Experimentally, unstrained SiC (R3m) has a volume of 10.34 Å³/atom (diffraction). At the DFT (LDA) level, 4H-SiC (space group P6$_{3}$mc, #186) (+3% (0001) biaxial strain) shows a volume of 10.6 Å^3/atom.
According to PBE+D3, Cd2AsCl (space group R3m) (remark: doubtful: it includes the strain energy of another functional's geometry) has a ΔE$_{f}$ of -0.39 eV atom⁻¹.
According to rigid-ion Morse (force field), monoclinic ZnSiO$_{3}$ (space group Cm, #8) (remark: without LO-TO splitting) has a highest optical phonon frequency at Γ of 961 cm-1.
At the DFT-r2SCAN level, monoclinic Zr$_{3}$GeSn$_{2}$ (space group Cm, #8) shows a density of states within about 0.2 eV of the Fermi energy of 0.385 states/eV per atom.
At the SevenNet-0 (machine-learned potential) level, trigonal TlAuSnF$_{6}$ (space group P3m1, #156) shows a ΔE$_{f}$ of -1.79 eV atom⁻¹.
According to DFT-PBE, a two-dimensional crystal of NiO$_{8}$I$_{2}$ has a largest single-site spin moment (m$_{max}$) of 1.493 μ_B.
At the HSE06@PBE level, a two-dimensional crystal of NbWReS$_{6}$ (under an in-plane biaxial strain of +1.2%) shows a theoretical minimum direct band gap of 1.803 eV.
At the DFT-PBEsol level, monoclinic CoNiCu (space group C2, #5) (-1.5% (010) biaxial strain) (remark: doubtful) shows an energy relative to the unstrained structure of 6.025 meV per atom.
According to DFT-r2SCAN, AlB2-type MgB2 (space group P6/mmm) (+4.5% uniaxial strain along [1-100]) has a lowest optical phonon frequency at Γ (imaginary shown as negative) of 315.1 cm-1.
According to DFT-PBEsol, hexagonal ZrCo$_{6}$Ge$_{6}$ (space group P6/mmm, #191) (+2% (0001) biaxial strain) has a density of states within about 0.4 eV of the Fermi energy of 0.803 states/eV per atom.
According to DFT-PBEsol, cubic Cs$_{4}$ZnCl$_{6}$ (space group Im$\bar{3}$m, #229) has a static relative permittivity of 5.6.
According to DFT-PBE, Al (space group Fm-3m) (-1% uniaxial strain along [111]) has a density of states within about 0.2 eV of the Fermi energy of 0.392 states/eV per atom, an avg. Fermi velocity v$_{F}$ of 15.00 10⁵ m/s, an energy relative to the unstrained structure of 0.355 meV per atom and a uniaxial stress σ (positive in tension) of -0.956 GPa.
At the DFT-PBE level, monoclinic CoRu$_{3}$Si$_{4}$ (space group Pm, #6) (under uniaxial strain of +1.5% in the [100] direction, other dimensions fixed) shows a mean nearest-neighbor separation of 2.413 Å, a distance from cobalt to the closest atom in its first coordination shell of 2.363 Å and a maximum first-shell Co–neighbour separation r$_{max}$ of 2.445 Å.
At the DFT-PBE level, orthorhombic Hf$_{2}$ZrNbO$_{8}$ (space group Pmm2, #25) (+0.75% (001) biaxial strain) shows a maximum first-shell Nb–neighbour separation r$_{max}$ of 2.054 Å and a relative change in the (001) interplanar spacing of -0.329 %.
At the PET-OMat-S (machine-learned potential) level, trigonal Ga$_{3}$PAs$_{2}$ (space group P3m1, #156) ([1$\bar{1}$00]–[0001] shear strain: +2.25%) shows an energy relative to the unstrained structure of 1.291 meV per atom and a shear stress of 0.820 GPa.
In experiments on unstrained SiO2 (Cc), the volume is 14.65 Å³/atom (diffraction). At the PBE+D3 level, monoclinic SiO$_{2}$ (space group Cc, #9) (uniaxial strain ε = -1.5% along [100]) shows a volume of 13.8 Å^3/atom.